DFT results

* (11-20) Si3CGe2 surface (P3m1), 3.6 Å thick: LDA IP 5.13 eV
* rhombohedral bismuth triiodide, freestanding sheet, 2L: PBE0@PBE IP 7.26 eV [lab value: BiI3 (R-3): ionisation energy 6 eV (film, ultraviolet photoelectron spectroscopy)]
* (010) PdPtSe4 surface (P21/c), 5.9 Å thick: PBEsol IP 5.21 eV
* ilmenite-type MgGeO3 (R-3), (11-20) surface, 7.4 Å film: LDA IP 7.34 eV